Computed values

crystal & symmetry & case & theory & atomic volume [Å3/atom] & measured \\
\hline
Co2ZrSi6 & I4/mmm & - & GGA-PBE & 14.9 & - \\
Ni₃Al₄ & R3̄m, #166 & - & LAK & 13.2 & - \\
L12 LaPd₃ & Pm3̄m, #221 & - & GGA-PBE & 18.9 & volume = 18.98 Å³/atom (diffraction) \\
AlB₃N₂As₂ & R3m, #160 & - & GGA-PBEsol & 11.1 & - \\
trigonal Ge₂Sb₂Te₅ & - & -1% uniaxial deformation along [11̄00] & rev-vdW-DF2 & 30.0 & - \\
Au₂In₆Sn & P3̄m1, #164 & +1.2% isotropic strain within the (0001) plane & GGA-PBEsol & 25.7 & - \\
Mg₃Hg₃S₅Se & P3m1, #156 & - & PET-OMAD-S (machine-learned potential) & 19.4 & - \\
Pb7S4Se3 & R-3m & R-3m order with 14% unlike pairs & GGA-PBE & 28.3 & - \\
HfZrC2 & P4/mmm & - & DFT-LDA & 12.2 & - \\
Na4LiF5 & I4/mmm & +2% biaxial strain in the (001) plane & GGA-PBE & 12.6 & - \\
ordered ZnS₀.₈Se₀.₂ & R3m, #160 & -0.75% uniaxial deformation along [112̄0] & Stillinger-Weber (force field) & 20.4 & - \\
ordered WS₀.₇₅Se₁.₂₅ & Pm, #6 & - & DFT-LDA & 18.7 & - \\